DFT results

## RaCrS2 [P4/nmm], +1.5% biaxial strain in the (001) plane
DFT (LDA) results
total magnetic moment per atom: 0.97 Bohr magnetons per atom

## Ni5CuIn9 [#157]
hybrid DFT (HSE06) results
formation enthalpy: -0.23 eV atom⁻¹

## wurtzite gallium antimonide [#186]
DFT (r2SCAN) results
bulk modulus B: 54 GPa
lab value: GaSb (6-coordinate): bulk modulus 58.8 GPa (high-pressure phase)

## CoB [I41/amd]
DFT-PBEsol results
volume: 7.6 Å^3/atom
lab value: CoB (Pnma): volume 7.86 Å³/atom (diffraction)

## USn3 [#221]
DFT-PBEsol results
remark: not the ground state
bulk modulus B: 82 GPa

## Ba3In2O6 [#139], under biaxial strain of -0.8% in the (001) plane
DFT-PBEsol results
remark: doubtful
spectral reflectance at 589 nm: 13.32 %

## Ag5Cu3 [#107], under uniaxial strain of -1% in the [100] direction
DFT-PBEsol results
volume: 14.7 Å^3/atom

## Cd7ZnSeTe7 [R3m]
Stillinger-Weber (force field) results
volume: 32.4 Å^3/atom